Computed values

Compound	Symmetry	Case	Functional	Remark	Volume [Å³ per atom]	expt.
HfZrO4	Pmmn	+1.5% biaxial strain in the (001) plane	PET-OMAD-S (machine-learned potential)	-	11.2	-
body-centered cubic Ag	-	-	DFT-r2SCAN	-	17.5	Ag (Fm-3m): volume = 17.06 Å³/atom (diffraction)
rock-salt TaC	Fm-3m	-3% uniaxial strain along [111]	DFT-PBEsol	-	10.8	unstrained TaC (Fm-3m): volume = 11.04 Å³/atom (diffraction)
tausonite (TiSrO<sub>3</sub>)	-	uniaxial [110] strain of -2.4%	DFT-PBEsol	-	11.7	unstrained TiSrO3 (Pm-3m): volume = 11.85 Å³/atom (diffraction)
tetragonal ZrSi<sub>4</sub>C<sub>5</sub>	I-4	-	DFT-PBEsol	-	11.4	-
hexagonal Al<sub>2</sub>Te<sub>3</sub>	P6<sub>1</sub>	at 2 GPa	PET-OMat-S+D3(BJ) (machine-learned potential)	-	28.9	-
trigonal ScAuCs<sub>2</sub>Cl<sub>6</sub>	P-3m1	-	PET-OMat-S (machine-learned potential)	-	31.6	-
HfW2TiO8	Cmmm	-0.5% uniaxial strain along [001]	DFT-r2SCAN	-	11.3	-
tetragonal Ni<sub>6</sub>FeMn	P4/mmm	(110)-plane biaxial strain: +3.6%	DFT-PBEsol	-	11.3	-
rhombohedral ordered Hg<sub>0.5</sub>Cd<sub>0.5</sub>CO<sub>3</sub>	R-3	(0001)-plane biaxial strain: +3%	PET-OMat-S+D3(BJ) (machine-learned potential)	-	12.4	-
orthorhombic NiK<sub>2</sub>As<sub>2</sub>	Cmcm	-	PET-OMat-S (machine-learned potential)	-	27.2	volume = 26.32 Å³/atom (diffraction)
HfWSiPd	Pmmm	at 2.5 GPa	SevenNet-l3i5 (machine-learned potential)	doubtful: it relaxed to a cell whose proportions differ from the given one's by over 8%	15.7	-